Simulation summary

compound, space group, system, measured, theory, result
FrCaBr3, Pm-3m, -, -, HSEsol, net magnetic moment 0.00 μB per atom
MnPtO4, Fdd2, -, -, DFT (r2SCAN), calculated least direct gap 0.69 eV
Heusler Co2MnSb, -, -, -, DFT (r2SCAN), magnetisation μ0M in r2SCAN 1.31 T
Lu3InO6, C2/m, -, -, hybrid DFT (HSE06), net magnetic moment 0.00 μB per atom
KCuTe, P6_3/mmc, -, -, HSE06 under pressure (with r2SCAN+rVV10's cells and pressures), HSE06 gap's slope with the logarithm of the volume -3.63 eV; least direct HSE06 gap's slope with the logarithm of the volume -3.63 eV
ScMgB, P-3m1, -, -, DFT (r2SCAN), bulk modulus 77 GPa
Rb2CuScF6, Fm-3m, -, -, DFT (r2SCAN), net magnetic moment 0.00 μB per atom
LiBaAgS2, I-4m2, -, -, hybrid DFT (HSE06), calculated band gap 2.30 eV
RbMnFeCl6, F-43m, -, -, r2SCAN+U+rVV10, largest atomic moment 4.36 μB; magnetisation 0.00 T; lead of parallel spins over the best other order -179 meV per magnetic atom
Li5BO4, Pmmn, -, -, hybrid DFT (HSE06), calculated band gap 7.37 eV
KBF2(OH)2, C2/c, -, -, r2SCAN+rVV10, calculated band gap 6.10 eV
AgAuF6, I4_1/acd, -, -, r2SCAN+rVV10, net magnetic moment 0.00 μB per atom
Na2LiBe3As3, C2, -, -, r2SCAN+rVV10, net magnetic moment 0.00 μB per atom
NiAuPbSn, P3m1, -, -, DFT (r2SCAN), density 11.71 g/cm³; energy above competing phases 82 meV/atom; cohesive energy 3.61 eV/atom; states at Fermi level 0.55 per eV per atom
Ta4B7, P-6m2, -, -, DFT-PBE, density 12.28 g/cm³; cohesive energy 7.65 eV/atom; states at Fermi level 0.19 per eV per atom
Sc4Pt7Ga6, Im-3m, -, -, DFT (r2SCAN), volume 16.4 Å³ per atom
YAuTl, P-62m, -, -, DFT (r2SCAN), volume 23.4 Å³ per atom
KNiRuF7, Imma, -, -, DFT (r2SCAN), density 3.79 g/cm³; energy above competing phases 27 meV/atom; cohesive energy 4.12 eV/atom
BaZn3Ge, I4mm, -, -, DFT (r2SCAN), formation energy -0.35 eV per atom
KMnGa2As, P4/nmm, -, -, DFT-PBE, density 4.70 g/cm³; energy above competing phases 100 meV/atom; cohesive energy 2.82 eV/atom; states at Fermi level 0.33 per eV per atom
zabuyelite (Li2CO3), C2/c, -, "optical gap 7.5 eV (roughly, between 7.1 and 7.6 eV by the onset's assumed shape, at 295 K, by reflection electron energy loss spectroscopy)", DD-RSH-CAM, calculated band gap 10.86 eV
LiSc2Re3, P63/mmc, -, -, DFT (r2SCAN), density 10.82 g/cm³; energy above competing phases 131 meV/atom; cohesive energy 5.53 eV/atom; states at Fermi level 0.54 per eV per atom
La4Pt3, I-43d, -, -, DFT-PBEsol, volume 26.1 Å³ per atom
TiTa8Te, P4/nmm, compare: mixture, -, DFT-PBE, volume in PBE 19.33 Å³ per atom; formation energy in PBE -0.119 eV per atom